wurtzite germanium carbide (No. 186), initial structure: wurtzite | r2SCAN+D3(BJ) (remark: doubtful: it includes the strain energy of another functional's geometry) | ΔEf 0.31 eV atom⁻¹
ZrWN (No. 8) | DFT-r2SCAN | ΔEf -0.85 eV atom⁻¹
Zr3Nb2N5 (No. 166) | SevenNet-0 (machine-learned potential) | ΔEf -1.41 eV atom⁻¹
Cs2Pd2PtS4 (No. 69) | DFT-r2SCAN | ΔEf -0.91 eV atom⁻¹
In4Te2SeS (No. 156) | PBE+D3 (remark: doubtful: it includes the strain energy of another functional's geometry) | ΔEf -0.45 eV atom⁻¹
CaLa2TiO6 (No. 148) | DFT-PBEsol | ΔEf -3.38 eV atom⁻¹
TmFe2Al10 (No. 63) | DFT-PBE | ΔEf -0.35 eV atom⁻¹
In2GaS3 (No. 71) | DFT-r2SCAN | ΔEf -0.50 eV atom⁻¹
zinc-blende GaN (F-43m) | PBE+D3 | ΔEf -0.57 eV atom⁻¹; vs measured: GaN (P63mc): formation enthalpy -0.54 eV/atom
SnHgSe2 (No. 187) | DFT (LDA) (remark: doubtful: it includes the strain energy of another functional's geometry) | ΔEf -0.05 eV atom⁻¹
GeBi3SbS7 (No. 156) | optB86b-vdW (remark: doubtful: it includes the strain energy of another functional's geometry) | ΔEf -0.43 eV atom⁻¹
Sn3Si5 (No. 215) | SCAN (remark: doubtful: it includes the strain energy of another functional's geometry) | ΔEf 0.18 eV atom⁻¹